LaLiSb in F-43m, no. 216
functional: DFT (r2SCAN)
magnetization M: 0.00 μB per atom

RbMnBr3 in Cmcm
functional: r²SCAN+U
magnetization M: 0.00 μB per atom

NiFe2TiSi3 in C2/m, no. 12
functional: DFT (r2SCAN)
magnetization M: 0.00 μB per atom

RhMn2V in Fm-3m, no. 225
functional: DFT (PBE)
magnetization M: 1.05 μB per atom

ZrICl in Pnma, no. 62
functional: HSEsol
magnetization M: 0.00 μB per atom

BeH3PO3 in I2_12_12_1, no. 24
functional: DFT (PBE)
magnetization M: 0.00 μB per atom

BiTl in Pm-3m, no. 221
functional: DFT (r2SCAN)
magnetization M: 0.00 μB per atom

GaLi4RbO4 in C222_1, no. 20
functional: DFT (r2SCAN)
magnetization M: 0.00 μB per atom

Pd2Ru in P4/nmm, no. 129
functional: DFT (PBE)
magnetization M: 0.00 μB per atom

Cr2S2BrCl in P3m1
functional: r²SCAN+rVV10
magnetization M: 1.00 μB per atom

Cs3Mo2Cl9 in R3m
functional: r²SCAN+U
magnetization M: 0.00 μB per atom

delta-Y2Si2O7 in Pnma, no. 62
functional: DFT (r2SCAN)
magnetization M: 0.00 μB per atom

Na2Mn5F12 in P1
functional: DFT (r2SCAN)
magnetization M: 0.00 μB per atom

BiAsI3Br3 in P-1, no. 2
functional: r²SCAN+D4
magnetization M: 0.00 μB per atom

OsMgO4 in Cmmm, no. 65
functional: DFT (r2SCAN)
magnetization M: 0.00 μB per atom

Li4RbF5 in P4/nmm, no. 129
functional: r²SCAN0
magnetization M: 0.00 μB per atom

Bi3Eu in Pm-3m, no. 221
functional: DFT (r2SCAN)
magnetization M: 0.00 μB per atom

NbBeCsO4 in P6_3, no. 173
functional: DFT (r2SCAN)
magnetization M: 0.00 μB per atom

PdCl2 in C2/c, no. 15
functional: optB86b-vdW
magnetization M: 0.00 μB per atom

SnPtPrLi in F-43m, no. 216
functional: DFT (PBE)
remark: 4f moments left out
magnetization M: 0.00 μB per atom

Tc2LaNaO6 in R-3, no. 148
functional: r²SCAN+rVV10
magnetization M: 0.00 μB per atom

Ni2In-type MnCoSi in P63/mmc
functional: DFT (PBE)
magnetization M: 0.00 μB per atom

BiMn4O12Se3 in P1, no. 1
functional: r²SCAN+U
remark: the magnetic order is undecided
magnetization M: 0.00 μB per atom

RuCoFeGe in P2_1/m, no. 11
functional: DFT (r2SCAN)
magnetization M: 1.25 μB per atom
experiment: RuCoFeGe (F-43m): saturation moment per atom 1.25 μB (5 K, isothermal magnetisation)

Bi2Mg2Sr in P-3m1, no. 164
functional: HSEsol
magnetization M: 0.00 μB per atom

IrNiB in Fdd2, no. 43
functional: DFT (r2SCAN)
remark: the magnetic order is undecided
magnetization M: 0.12 μB per atom

Ba2P2S6 in P2_1/c, no. 14
functional: DFT (r2SCAN)
magnetization M: 0.00 μB per atom

OsNiSrO6 in P312, no. 149
functional: r²SCAN+U
remark: the magnetic order is undecided
magnetization M: 0.22 μB per atom

AuScSb in F-43m, no. 216
functional: DFT (r2SCAN)
magnetization M: 0.00 μB per atom

Sn2AlRbTe6 in P1, no. 1
functional: r²SCAN+rVV10
magnetization M: 0.00 μB per atom

TiRb3S3Br in P6_3, no. 173
functional: r²SCAN+rVV10
magnetization M: 0.00 μB per atom

Au3AgRb4 in Im-3m, no. 229
functional: DFT (r2SCAN)
magnetization M: 0.00 μB per atom